First-principles data

| crystal | symmetry | experiment | method | remark | result |
|---|---|---|---|---|---|
| CsLiCl2 | P4/nmm | - | r2SCAN meta-GGA | the crystal is unstable | oxidation limit against Li 3.91 V |
| NdMnSi | P4/nmm | NdMnSi (Pmmn): ordered moment = 2.97 μB (for Mn, 2 K, neutron powder diffraction) | r2SCAN meta-GGA | 4f moments left out | largest atomic moment 3.74 μB; magnetisation 0.00 T; size of the spin polarisation at Fermi level 0.0 %; lead of parallel spins over the best other order -162 meV per magnetic atom |
| HfRh | Pm-3m | volume = 16.80 Å³/atom (diffraction) | DFT (PBEsol) | - | volume 16.9 Å³ per atom |
| Mn₄NCl₅ | C2/c | - | r2SCAN+U | - | magnetic moment 0.00 μB per atom |
| Zn₂NiCo₂Se₅ | P4̄m2 | - | r2SCAN meta-GGA | - | formation energy -0.48 eV per atom |
| MnFe₂Se₃ | I4̄m2 | - | r2SCAN meta-GGA | - | strain at the best match to Fe(001) that keeps its symmetry 0.1 %; smallest cell that fits Fe(001) within 2% 16 Å²; strain at the best simple match to Fe(001) that keeps its symmetry 0.1 %; strain at the best simple match to Fe(001) 0.1 % |
| ZrOs | Pm-3m | - | r2SCAN meta-GGA | - | formation energy -0.62 eV per atom |
| V₂SiO₄ | Fd3̄m | - | r2SCAN meta-GGA | - | strain at the best match to Fe(001) that keeps its symmetry 1.2 %; smallest cell that fits Fe(001) within 2% 33 Å²; strain at the best simple match to Fe(001) that keeps its symmetry 1.2 %; strain at the best simple match to Fe(001) 1.2 % |
| LaMn₂Si₂ | I4/mmm | - | DFT (PBE) | - | calculated band gap 0.00 eV |
| NaMn₂GaO₄ | Pc | - | r2SCAN meta-GGA | - | volume 13.0 Å³ per atom |
| SrZnO₂ | P4/nmm | SrZnO2 (Pnma): band gap = 3.95 eV (nanostructure, optical absorption edge) | r2SCAN meta-GGA | - | calculated band gap 0.68 eV |
| HfIrSi | P6̄2m | - | r2SCAN meta-GGA | - | formation energy -1.13 eV per atom |
| BaCoO₂ | I4̄2d | - | r2SCAN meta-GGA | - | density 6.20 g/cm³; energy above competing phases 92 meV/atom; cohesive energy 5.04 eV/atom |